HSE06 predicts that ferroelectric LiNbO3 [R3c] (-1% biaxial strain in the (0001) plane) has a theoretical smallest direct gap of 5.120 eV. As measured, unstrained LiNbO3 (R3c) has a smallest direct gap of 3.8 eV (single crystal, optical absorption).
HSE06 predicts that BiSnSbTe4 [R3m] has a theoretical smallest direct gap of 0.654 eV and a hole mass (harmonic mean over directions) of 0.127 m_e.
HSE06 predicts that SnC [P42/mnm, #136] has a theoretical smallest direct gap of 1.917 eV.
HSE06 predicts that B8 BaO (biaxial ε_∥ = -1%, (11-20) plane) has a theoretical smallest direct gap of 3.820 eV, an energy relative to the unstrained cell of 1.740 meV/atom and a mean in-plane stress, positive in tension of -1.367 GPa. Measurements on unstrained BaO (NaCl type, Fm-3m) find a smallest direct gap of 3.98 eV (single crystal, 2 K, direct gap at X point).
PBEsol gives Rb2CuAgZn2Se4 [C2/m] a theoretical smallest direct gap of 1.606 eV.
RS-DDH gives CS14 [R-3m, #166] (at 1.5 GPa) a theoretical smallest direct gap of 4.012 eV.
LDA gives MgBi2O6 [P42/mnm, #136] (biaxial ε_∥ = -1%, (001) plane) (remark: doubtful: the k-points may have missed a band edge, or a crossing of bands) a theoretical smallest direct gap of 0.558 eV. When MgBi2O6 (P42/mnm) is measured, the optical gap is 1.8 eV (at an unstated temperature, on a degenerate n-type polycrystal).
WC predicts that wurtzite BeO [P63mc, #186] (+3.6% axial strain in the [1-100] direction) has a theoretical smallest direct gap of 7.191 eV. Experimentally, unstrained BeO (wurtzite, P63mc) has a band gap of 10.6 eV.
HSE06 gives Ge5SnN8 [R-3m] a theoretical smallest direct gap of 2.689 eV.
r2SCAN predicts that Sc2GaAl2N5 [R3m, #160] (at the lattice parameters of Sc2InAl2N5) has a theoretical smallest direct gap of 1.979 eV.
HSE06 predicts that Zn3Se2Te [C222, #21] has a theoretical smallest direct gap of 2.087 eV.
rVV10 predicts that Te2Se [P63mc, #186] (uniaxial strain ∥ [1-100]: +3%, transverse dimensions constant) has a theoretical smallest direct gap of 0.366 eV.
GFN1-xTB (tight binding) predicts that ordered Ge0.125Si0.875 [I-42m, #121] (biaxial ε_∥ = +1%, (001) plane) has a theoretical smallest direct gap of 0.421 eV.
HSE06 predicts that Pb4S3Se [R3m] (remark: doubtful: the cells may differ in a second way, such as a distortion that only some of them made, so their differences needn't come from the stated change) has a theoretical smallest direct gap of 2.464 eV.
LAK gives Zn4S3Se [I4/mmm] (remark: doubtful: the gap is so narrow that the bands may be crossed or inverted) a theoretical smallest direct gap of 0.804 eV.
evGW0@r2SCAN gives ScGe2InSeS4 [Cm, #8] a theoretical smallest direct gap of 1.625 eV.
DD-r2SCANH predicts that ordered GaTe0.5S0.5 [P63mc, #186] has a theoretical smallest direct gap of 1.791 eV.
HSE06 gives AgVO3 [Cm, #8] a theoretical smallest direct gap of 3.543 eV.
HISS predicts that Ga2AlPSb2 [P3m1, #156] (under biaxial strain of +2% in the (10-10) plane, other dimensions fixed) (remark: doubtful) has a theoretical smallest direct gap of 0.236 eV.
HSE06 gives MgHg3SeSTe2 [Pm, #6] a theoretical smallest direct gap of 0.478 eV.
r2SCAN gives ordered Ga0.2Al0.8N [R3m, #160] a theoretical smallest direct gap of 3.764 eV.
HSE06 gives ordered Ti0.5Zr0.5O2 [Pmc21, #26] a theoretical smallest direct gap of 4.668 eV. In experiments on Ti0.5Zr0.5O2 (alloy, Pbcn), the band gap is 3.65 eV (diffuse reflectance at room temperature).
HISS+SOC predicts that In3Al2P4Sb [Imm2, #44] has a theoretical smallest direct gap of 1.625 eV and a hole mass (harmonic mean over directions) of 0.356 m_e.
DD-RSH-CAM gives Pb3Zn2Se5 [R3m, #160] a theoretical smallest direct gap of 1.361 eV.